Calculated properties

Compound & Symmetry & System & experimental value & Theory & Remark & Result \\
\hline
Mg + Sr system (two neutral atoms in free space) & - & lowest electronic state found, relative to the separated-atom limit & - & scalar-relativistic ωB97M-V & not checked against measurements & pair potential V(r) at r = 0.5 Å 959.0 eV; pair potential V(r) at r = 0.6 Å 550.5 eV; pair potential V(r) at r = 0.7 Å 326.5 eV; pair potential V(r) at r = 0.8 Å 207.2 eV; pair potential V(r) at r = 0.9 Å 140.0 eV; pair potential V(r) at r = 1 Å 98.78 eV \\
amorphous SiO2 with a surface OH concentration of 4.1 per nm² & - & reaction OH* + CF3COOH → O2CCF3* + H2O (surface group's replacement), 1.45 nm² surface cell & - & transition-state theory on rev-vdW-DF2//r²SCAN+rVV10 & not checked against measurements; one patch of a glass that a learned potential made & log k (base 10, s⁻¹) referenced to the adsorbed state, T = 300 °C 2.0; log k (base 10, s⁻¹) referenced to the adsorbed state, T = 400 °C 3.4 \\
Mo(HN(CH3)2)(N(CH3)2)3N adsorbed on Mo/N-terminated β-Mo2N(001) & - & - & - & RPBE//rev-vdW-DF2 & the same calculation in rev-vdW-DF2 missed its lab check; some starts fell apart, so it may be short-lived & energy of formation from Mo(s), CH4(g), NH3(g) and H2(g) 10.52 eV \\
β-Si3N4(0001) with a mixed termination of 6.0 NH and 6.0 Cl per nm² & - & etch step (*N)2(*NH)SiCl + HF(g) + NH3(g) → (*N)2(*NH)SiF + HCl(g) + NH3(g) (HF replacing Cl, with NH3 as the proton's relay), 1.50 nm² surface cell & - & HSE06-D3(BJ)//r²SCAN+rVV10 with a CCSD(T) cluster correction & r2SCAN+rVV10 missed its lab check on barriers; a higher saddle may lie on the way; the saddle covers only a later part of the step & activation energy E_a with respect to the adsorbed reactant state 0.95 eV; transition-state energy minus the sum of the isolated reactant energies 0.24 eV; overall energy barrier (largest increase from any state to a subsequent one, including desorption) 0.95 eV \\
antipolar Pbca-ZrO2 with 3.12% of the host cations replaced by barium and 1.56% of the oxygen sites left vacant to compensate & - & coherent with the (001) plane of the polar phase at +2% biaxial strain, in its own most stable orientation, one SQS supercell (Zr31BaO63) & - & HSE06 on r²SCAN+rVV10 geometries & not checked against measurements & calculated band-gap energy (counting any defect levels) 5.29 eV \\
dissociation step *SiCl2SiCl3 → *SiCl3 + *SiCl2 on the (100) facet of CoSi terminated by both Co and Si & - & - & - & harmonic transition-state theory on rev-vdW-DF2 & this method missed its lab check on barriers; the saddle has no imaginary mode on a rigid slab; the barrier may be far too high, as the path may not begin at the reactant's lowest pose & log10 of the backward rate constant in site⁻¹ s⁻¹ at 300 °C and unit coverages 6.3 \\
bare bixbyite In2O3(111) & - & Cl atom (bonded to 2 In of the surface) of the adsorbed product of the step HfCl4 → HfCl3* + Cl*, coverage 0.56 per nm² & - & r²SCAN+rVV10 & the product may have lower forms & d_min(Cl_ads–In_surf) 2.57 Å; distance from Cl to the farthest surface In atom bonded to it 2.82 Å; vertical offset Δz from the highest non-H atom of the pre-adsorption surface 0.9 Å \\
O vacancy with one H inside, in amorphous InZnO (cation ratio In:Zn = 1:3) & - & average of 6 sites, each surrounded by 1 In + 3 Zn & - & HSE06 & a learned potential made the glass; not checked against measurements & reaction energy per H for filling the vacancy from H2 gas (negative = favorable), charge state 0 when empty and +1 when filled, Fermi level at the CBM -0.70 eV; reaction energy per H for filling the vacancy from H2 gas (negative = favorable), charge state +2 when empty and +1 when filled, Fermi level at the CBM -0.40 eV \\
tetragonal LaC2 & I4/mmm & - & a = 3.932, c = 6.574 Å (tetragonal CaC2-type, powder XRD) & RPBE & - & unit-cell edge length a 3.993 Å; unit-cell edge length c 6.607 Å \\
C & Fd-3m, #227 & 1/6[11-2](111) slip, glide set, p-type, free carriers 2×10²⁰ /cm³ & - & r2SCAN & - & Burgers vector magnitude of the slip 1.453 Å \\
Ge & Fd-3m & ordered alloy with Mg on 1 of 16 Ge sites, neutral Ge15Mg cell of symmetry F-43m, in shear on (111) along [11-2], other stresses relaxed & - & RPBE & - & Cauchy shear stress at 1.4% shear strain 0.29 GPa; Cauchy shear stress at 3.5% shear strain 0.72 GPa; Cauchy shear stress at 7% shear strain 1.43 GPa; Cauchy shear stress at 10.5% shear strain 2.12 GPa; Cauchy shear stress at 14% shear strain 2.73 GPa; Cauchy shear stress at 17.5% shear strain 3.22 GPa \\
process GaFI2(g) + e⁻ → GaI2(g) + F⁺(g) + 2e⁻ & - & - & - & ωB97M-V//ωB97X-D3(BJ) & not checked against measurements & thermodynamic energy threshold E_thr at 0 K 22.45 eV \\